First-principles data

Formula	Space group	System	measured	Theory	Remark	Result
Au4Ag3	Immm	-	-	EAM (force field)	-	average volume per atom 16.8 A^3/atom
TiCu2Zn	P4/mmm	-	-	PBEsol	-	average volume per atom 13.0 A^3/atom
Pb4CdTe5	I4/mmm	-2% (001) biaxial strain	-	HSE06	-	calculated bandgap energy 0.58 eV
MgAg2TeSe4	Imma	ordered Imma structure with 46% unlike-atom pairs	-	PET-OMAD-S (machine-learned potential)	-	average volume per atom 21.6 A^3/atom
HfNbMn3Ge4	Fmm2	-	-	BEEF-vdW	doubtful: it includes the strain energy of another functional's geometry	formation energy per atom -0.25 eV per atom
MoNi7	P-6m2	-1% (0001) biaxial strain	-	PET-OMat-S (machine-learned potential)	-	energy difference ΔE with respect to the unstrained lattice 3.005 meV/atom; avg. in-plane stress (+ = tension) -4.373 GPa
C2H6Cd	P21/c	-	-	r²SCAN+D3(BJ)	-	calculated bandgap energy 4.00 eV
Cd2SnO4	C2/m	-	Cd2SnO4 (Pbam): volume 12.51 Å³/atom (diffraction)	r2SCAN	-	average volume per atom 13.4 A^3/atom
LaLuAl2O6	P4/mmm	under 3 GPa	-	PBEsol	doubtful	harmonic mean of the directional hole effective masses 0.839 m₀
Lu2CCl2	R-3m	+2% uniaxial strain along [1-100]	-	revPBE0	-	calculated bandgap energy 2.46 eV
In2CuMnS4	Amm2	-	-	PBEsol	-	net spin moment 0.52 μB/atom
Ge3Si6C	R3m	-	-	PBEsol	-	average volume per atom 18.8 A^3/atom
BaLaC	P4/nmm	-	-	r2SCAN	-	calculated bandgap energy 0.00 eV
RuP4	C2221	-	RuP4 (P-1): volume 15.44 Å³/atom (diffraction)	r²SCAN+rVV10	-	average volume per atom 15.4 A^3/atom
PdPt3Se8	R-3	under biaxial strain of +2.4% in the (0001) plane, other dimensions fixed	-	optB88-vdW	-	density of states N(E) averaged over approximately EF ± 0.4 eV 0.654 states/eV per atom
CaV2S4	Pnma	-	-	MS-PBEl	-	net spin moment 0.57 μB/atom
Nb6Mo5Ni	Immm	-	-	r2SCAN	-	incompressibility 218 GPa
Zn5S2Se2Te	C2/m	-	-	SOGGA	doubtful: it includes the strain energy of another functional's geometry	formation energy per atom -0.38 eV per atom
Pt2Co3Rh	Pmm2	-	-	MACE-MPA-0 (machine-learned potential)	-	formation energy per atom -0.02 eV per atom
YZn4Ga2	Cmmm	under 5 GPa	-	HSE12s	-	calculated bandgap energy 0.00 eV
HfZrTi2Si8	Pm	-1.6% (100) biaxial strain	-	r2SCAN	-	average volume per atom 15.1 A^3/atom
Ba2LaSbO6	Fm-3m	fixed Ba2DySbO6 cell	-	LC-ωPBE	-	calculated lowest direct band-gap energy E_dir 11.55 eV
KNaNb2S6	Pmm2	-	-	PBEsol	-	mass density 3.239 g/cm3; average nearest-neighbor distance 2.444 Å; a-axis lattice constant 4.607 Å; unit-cell parameter b 6.890 Å; length of lattice vector c 7.111 Å; avg. NN distance at the S site (2 neighbors) 2.470 Å
Mo8Cr	I4/mmm	-	-	rVV10	-	density of states N(E) averaged over approximately EF ± 0.2 eV 0.638 states/eV per atom
PbSn2S3	P-3m1	-	-	PET-OMat-S (machine-learned potential)	without LO-TO splitting	maximum zone-center phonon frequency (no LO-TO splitting) 223 cm^-1
Li5PTe	P4/mmm	fixed Li5PSe cell	-	PBEsol	-	calculated bandgap energy 1.09 eV
FeCo5	Cmmm	-	-	HISS	-	calculated bandgap energy 0.00 eV
SiC	P3m1	-	-	WC	-	density of states N(E) averaged over approximately EF ± 0.2 eV 0.193 states/eV per atom
LaNiAs2	P4/nmm	-	-	HISS+SOC	-	average volume per atom 20.3 A^3/atom
V5WRu4	P4/mmm	-	-	PBEsol	-	average volume per atom 13.3 A^3/atom
CrRu2ZnN	P4/mmm	-	-	PBEsol	without LO-TO splitting	maximum zone-center phonon frequency (no LO-TO splitting) 536 cm^-1
Sc2Pd2Pb	P4/mbm	-3% (110) biaxial strain	-	PBEsol	doubtful	density of states N(E) averaged over approximately EF ± 0.2 eV 0.436 states/eV per atom